First-principles data

Task: estimate the LDA result for stannite copper manganese tin sulfide in #121.
Answer: enthalpy of formation -0.47 eV atom⁻¹

Q: What does optB88-vdW give for L12 MgAg$_3$ in #221?
A: The calculated bandgap is 0.00 eV.

Q: What does GGA-PBEsol give for spinel zirconium(IV) nitride?
A: The theoretical density is 5.844 g cm⁻³, the avg. NN distance r$_{NN}$ is 2.123 Å, the length of lattice vector a is 9.083 Å and the average distance from the Zr site to its first coordination shell is 2.174 Å.
Measurements on Zr3N4 (cubic (c-Zr3N4), I-43d) find a density of 7.15 g/cm³.

Task: estimate the r2SCAN+D3(BJ) result for W4S3Se4Te in Cm (+0.8% uniaxial strain along [010]).
Answer: atomic volume 20.4 Å³/atom

Q: What does GGA-PBE give for Cs$_3$Bi (caesium bismuthide) in #225 (at p = 2 GPa) (remark: doubtful)?
A: The average high-frequency dielectric constant is 9.267 and the n$_∞$ (orientational average) is 3.044.

Q: What does GGA-PBEsol give for Sn3Ge3Si4 in Imm2?
A: The atomic volume is 25.3 Å³/atom.

Task: estimate the PET-OMat-S (machine-learned potential) result for fcc calcium.
Answer: atomic volume 42.0 Å³/atom
Experiment gives it a volume of 43.93 Å³/atom (298 K, diffraction).

Task: estimate the revPBE+D3(BJ) result for orthorhombic silicon disulfide (at p = 2 GPa).
Answer: hole effective mass (harmonic mean over directions) 1.216 m_0

Task: estimate the GGA-PBE result for HCdOCl in #186.
Answer: ε$_s$ 8.3

Task: estimate the PET-OMat-S (machine-learned potential) result for SrMnIn$_2$ intermetallic in #129 (remark: doubtful: it relaxed to a cell whose proportions differ from the given one's by over 8%).
Answer: atomic volume 29.0 Å³/atom

Task: estimate the GGA-PBEsol result for CoCu$_3$Al$_5$ intermetallic in #10 (at p = 6 GPa).
Answer: length of lattice vector a 4.877 Å, unit-cell edge length b 3.973 Å, c-axis length 6.692 Å, theoretical density 4.928 g cm⁻³, avg. NN distance r$_{NN}$ 2.346 Å and shortest bond length from Al to its first coordination sphere 2.300 Å

Q: What does GGA-PBE give for GeSiCSn in #25 (at p = 4 GPa)?
A: The length of lattice vector a is 3.225 Å, the unit-cell edge length b is 3.956 Å, the c-axis length is 5.541 Å, the theoretical density is 5.435 g cm⁻³, the avg. NN distance r$_{NN}$ is 2.106 Å and the shortest bond length from Ge to its first coordination sphere is 2.383 Å.

Task: estimate the r²SCAN result for CaHgI₃ in R3c.
Answer: enthalpy of formation -1.21 eV atom⁻¹

Task: estimate the GGA-PBE result for HfSi$_2$O$_6$ in #21 (remark: without LO-TO splitting).
Answer: highest phonon wavenumber at q = 0 (without LO–TO splitting) 1128 1/cm

Task: estimate the SCAN result for LuSi$_2$TaO$_8$ in #82.
Answer: calculated smallest valence-to-conduction band gap at the same k-point 3.859 eV

Q: What does LDA give for PdNiGeSi in #6?
A: The theoretical density is 8.193 g cm⁻³, the avg. NN distance r$_{NN}$ is 2.334 Å, the length of lattice vector a is 5.415 Å, the unit-cell edge length b is 3.393 Å, the c-axis length is 5.865 Å and the β (conventional cell) is 90.44 degrees.

Task: estimate the LDA result for Fe3RhN in Pm-3m (-1.6% biaxial strain in the (111) plane) (remark: doubtful).
Answer: net magnetic moment μ 1.25 μB/atom
As measured, unstrained Fe3RhN (Pm-3m) has a saturation moment per atom of 1.66 μB (powder, saturation magnetisation).

Q: What does GGA-PBE give for BaCu intermetallic in #194 ((11-20) plane strained biaxially by +3.6%)?
A: The D(E) averaged from about 0.2 eV below to about 0.2 eV above E$_F$ is 0.710 states/eV per atom, the E$_{strained}$ − E$_{unstrained}$ is 9.309 meV atom⁻¹ and the average in-plane normal stress (+ tensile, − compressive) is 1.077 GPa.

Task: estimate the r²SCAN result for a sheet of MoS2.
Answer: calculated bandgap 1.69 eV

Q: What does GGA-PBEsol give for Al2AsSb in P4/mmm (at 4 GPa) (remark: doubtful)?
A: The mean Fermi velocity ⟨v$_F$⟩ is 6.368 10⁵ m/s.

Task: estimate the GGA-PBE result for the magnesium zinc oxide MgZn$_2$O$_3$ in #186.
Answer: calculated smallest valence-to-conduction band gap at the same k-point 1.576 eV
Experimentally, MgZn2O3 (alloy, P63mc) has a band gap of 3.99 eV (film, optical transmission).

Task: estimate the PBE+D3(BJ) result for Sb$_2$Te$_3$ (antimony(III) telluride) in #166 (under uniaxial strain of +1.5% in the [11-20] direction) (remark: doubtful).
Answer: c-axis length 29.64 Å
Measurements on unstrained Sb2Te3 (R-3m) find a = 4.264, c = 30.424 Å.

Task: estimate the MACE-MPA-0 (machine-learned potential) result for MnCrGa$_2$ intermetallic in #225.
Answer: atomic volume 14.2 Å³/atom

Task: estimate the HSE06@PBE result for B12GeC2 in Cm (+2.4% uniaxial strain along [001], other dimensions held).
Answer: calculated bandgap 2.99 eV

Task: estimate the GGA-PBE result for the copper iron carbide CuFeC in #43.
Answer: enthalpy of formation 0.22 eV atom⁻¹

Q: What does GGA-PBE give for the niobium tungsten silicide NbWSi in #189?
A: The D(E) averaged from about 0.2 eV below to about 0.2 eV above E$_F$ is 0.385 states/eV per atom.

Task: estimate the GGA-PBEsol result for LiNbSe3 in R-3c (remark: doubtful).
Answer: D(E) averaged from about 0.2 eV below to about 0.2 eV above E$_F$ 0.162 states/eV per atom

Task: estimate the GGA-PBE result for Ca$_2$TeO$_5$ in #15 (at the lattice parameters of Pb$_2$TeO$_5$).
Answer: calculated smallest valence-to-conduction band gap at the same k-point 2.144 eV

Task: estimate the r²SCAN result for HfSiO$_4$ (hafnium orthosilicate) in #109 (at p = 20 GPa).
Answer: atomic volume 9.4 Å³/atom
Measurements on HfSiO4 (I41/amd) at ambient pressure find a volume of 10.73 Å³/atom (diffraction).

Q: What does vdW-DF2 give for GePS$_3$ in #7 (remark: doubtful: it includes the strain energy of another functional's geometry)?
A: The enthalpy of formation is -0.42 eV atom⁻¹.

Q: What does GGA-PBEsol give for MnP-type FeAs in Pnma (remark: doubtful)?
A: The D(E) averaged from about 0.2 eV below to about 0.2 eV above E$_F$ is 0.343 states/eV per atom.

Task: estimate the GGA-PBE result for GaAl2N2P in P21 (+3% uniaxial strain along [100]).
Answer: calculated bandgap 2.48 eV